Within DFT (r2SCAN), cubic hafnium(IV) nitride (space group I4̄3d, No. 220) is found to have a ⟨ε∞⟩ of 10.08, an isotropically averaged refractive index n(λ → ∞) of 3.174 and a birefringence Δn (ne − no) of 0.000.

Within DFT (r2SCAN), hexagonal tungsten disilicide (ε = +1.6% along [112̄0], all other strain components zero) is found to have an elastic strain energy of 4.730 meV atom⁻¹ and a uniaxial stress σ (positive in tension) of 6.939 GPa.

Within hybrid DFT (HSE06), Li₂TlSbO₄ (space group I4̄2m, No. 121) is found to have a formation energy of -1.46 eV/atom.

Within PET-OMat-S (machine-learned potential), Mg2Hg2ZnTe5 (space group R3m) is found to have a K0 of 35 GPa.

ScInSe₂ (space group Amm2, No. 38) was studied in DFT-PBEsol, where its K0 equals 51 GPa.

Within GW (G₀W₀@r2SCAN), Cs4RbCuO2Te (space group P4/mmm) (+2.25% shear strain between [110] and [001]) is found to have a computed lowest direct bandgap of 1.725 eV.

PdCl₃F (space group Cm, No. 8) was studied in PET-MAD-S 1.6 (machine-learned potential), where its transverse sound velocity vt of the polycrystalline aggregate equals 1.921 km s⁻¹ and its ΘD (elastic) equals 234.6 K.

Within PET-OMat-S (machine-learned potential), zinc titanium nitride (ZnTiN₂) (space group I4̄2d, No. 122) (remark: without LO-TO splitting) is found to have a maximum zone-center phonon frequency (no LO-TO splitting) of 740 cm-1.

InGaTe₃ (space group Cmc2₁, No. 36) (uniaxially strained by +3% along [100]) was studied in rVV10, where its elastic strain energy equals 3.687 meV atom⁻¹ and its uniaxial stress σ (positive in tension) equals 1.166 GPa.

Within DFT (r2SCAN), AsNbO4 (space group I41/a) is found to have a volume of 11.2 Å3/atom.

Within DFT-PBEsol, Sr₄BiTe₂Br (space group I4/mmm, No. 139) (remark: doubtful) is found to have a static dielectric constant ε0 of 13.8.

Within rev-vdW-DF2, rock-salt zinc oxide (space group Fm3̄m, No. 225) is found to have a highest Gamma-point phonon wavenumber of the calculated cell of 503.4 cm-1.

Within revTPSS, Zr₂Si₃C₄Ge (space group I4̄m2, No. 119) is found to have a computed electronic band gap of 0.00 eV.

Within rVV10, ZrNb2ReS8 (space group P3m1) is found to have a length of lattice vector a of 3.411 Å, a unit-cell edge length c of 24.24 Å, a crystallographic density Dx of 4.892 g/cc, a mean nearest-neighbour distance of 2.506 Å, a minimum first-shell distance around Re of 2.446 Å and a distance from Re to its farthest first-shell neighbor of 2.447 Å.

Cu₄Zn₂Ge₂Se₅S₃ (space group P1, No. 1) was studied in DFT (r2SCAN), where its effective mass of electrons equals 0.11 m₀.

Within DFT (LDA), aluminum monoxycarbide (Al₂CO) (space group P4̄m2, No. 115) is found to have an effective mass of electrons of 0.26 m₀.

CuAl₅ (space group P4/mmm, No. 123) was studied in DFT (LDA), where its volume equals 14.8 Å3/atom.

BeHgS₂ (space group I4̄2d, No. 122) was studied in DFT-PBEsol, where its softest optical mode frequency at q = 0 (negative if unstable) equals 45.22 cm-1, its ⟨ε∞⟩ equals 7.470 and its isotropically averaged refractive index n(λ → ∞) equals 2.733.

Within PET-OMAD-S (machine-learned potential), InB₄P₄Sb (space group Imm2, No. 44) (remark: without LO-TO splitting) is found to have a maximum zone-center phonon frequency (no LO-TO splitting) of 719 cm-1.

Within HSEsol, LiLa₂RuO₆ (space group C2/m, No. 12) (remark: not the ground state) is found to have a volume of 11.7 Å3/atom. Measurements on LiLa2RuO6 (P21/c) find a volume of 12.20 Å³/atom (diffraction).

Within DFT (r2SCAN), InAl5As6 (space group R3) is found to have a K0 of 73 GPa.

Within DFT (r2SCAN), Ca₂AlTaO₆ (space group R3̄, No. 148) is found to have a ⟨ε∞⟩ of 4.003, an isotropically averaged refractive index n(λ → ∞) of 2.001 and a birefringence Δn (ne − no) of -0.030.

Within hybrid DFT (HSE06), LiYSn₂ (space group I4/mmm, No. 139) is found to have a computed electronic band gap of 0.00 eV.

Within BLYP, K₄Pd₂S₃O₃ (space group Cm, No. 8) (remark: doubtful) is found to have an effective mass of electrons of 1.42 m₀.

Ca2SCl2 (space group P-3m1) was studied in HSE06+D3(BJ) (remark: without LO-TO splitting), where its maximum zone-center phonon frequency (no LO-TO splitting) equals 301 cm-1.

Ti₆SeO₅ (space group P6̄2m, No. 189) was studied in CHGNet 0.3.0 (machine-learned potential), where its volume equals 11.1 Å3/atom.

La₃CoSb (space group Pm3̄m, No. 221) was studied in DFT-PBEsol, where its K0 equals 56 GPa.

Within DFT (LDA), V₃Re₅ (space group P4/mmm, No. 123) is found to have a formation energy of -0.21 eV/atom.

Cd2SnTe2Se2 (space group P2) (at 6 GPa) was studied in mBJ, where its computed electronic band gap equals 0.60 eV.

TiNb₂Mo₃ (space group Cmm2, No. 35) ((100)-plane biaxial strain: +1.2%) was studied in vdW-DF2, where its average DOS within approximately ±0.2 eV of the Fermi level equals 1.152 states/eV per atom, its elastic strain energy equals 4.175 meV atom⁻¹ and its average in-plane stress (tensile positive) equals 3.249 GPa.

Ti₃Se₄Te₂ (space group P3m1, No. 156) was studied in HSE06+D3(BJ), where its formation energy equals -1.13 eV/atom.

Within DFT (r2SCAN), Cu₂AlTlSe₄ (space group I4̄, No. 82) (remark: without LO-TO splitting) is found to have a maximum zone-center phonon frequency (no LO-TO splitting) of 338 cm-1.